DFT results

* C49 TiSi2 (Cmcm): DFT-PBEsol bulk modulus B0 142 GPa [measured: TiSi2 (Fddd): bulk modulus = 148.9 GPa (single crystal, Hill average of Nakamura's measured elastic constants)]
* Ag₃Mg₂(110) surface (I4/mmm, #139): RPBE (remark: on (110), next to Ag) RPBE energy of H₂ fragments coadsorbed on neighboring sites 0.55 eV
* In₂S₈Zn₅ (I4̄m2, #119): DD-RSH-CAM with spin-orbit coupling computed band gap 3.19 eV [measured: In2S8Zn5 (hexagonal): band gap = 2.84 eV]
* CuGe₂₄Pt₁₁ (P2/m, #10), Cu at infinite dilution: DFT-r2SCAN dopant solution energy 0.44 eV, dopant ΔH_sol at saturation 0.44 eV, solute misfit volume ΔV -2.8 Å³, binding energy E_bind between a dopant atom and a vacancy 0.31 eV
* D024 HfPt₃ (P6₃/mmc, #194): DFT-r2SCAN magnetic moment 0.00 μB per atom
* Gd3Al2 (P42/mnm): DFT-r2SCAN bulk modulus B0 59 GPa
* O₅STi (Pnma, #62): DFT-HSE06 computed smallest direct gap 3.71 eV
* InS₆Sc₃ (I4₁/amd, #141): the study of doping limits (r2SCAN, against HSE06's band edges) p-type doping limit above the VBM 1.02 eV, n-type doping limit below the conduction band minimum -0.51 eV
* MgSb₃Zn₃ (R3̄, #148): r2SCAN+rVV10 volume per atom 23.9 A^3/atom
* K₃Se₄V (I4̄2m, #121): DFT-r2SCAN crystal density 2.53 g/cc, energy relative to the most stable decomposition products 139 meV/atom, cohesion energy 3.29 eV/atom
* La₂O₆PdZn (R3̄, #148): HSE06 with spin-orbit coupling where it matters, at 300 K conduction-band DOS effective mass from HSE06 2.27 m_e
* MgTe (F-43m), As on Te's site: the study of a defect (r2SCAN+rVV10, against HSE06's band edges) defect formation energy (DFE) with EF at the center of the band gap, under defect-favoring growth conditions 0.62 eV
* Bi₂Pb₃Po₂S₄ (R3̄m, #166): r2SCAN+rVV10 enthalpy of formation -0.48 eV/atom
* Mn₂RhTe₆ (P3̄1m, #162): r2SCAN+rVV10 volume per atom 25.7 A^3/atom
* Ga₃₅N₃₆Ni (P3m1, #156): DFT-r2SCAN magnetic moment 0.00 μB per atom
* Sc4O (P2/m), (11-1) surface: DFT-r2SCAN electron work function 3.31 eV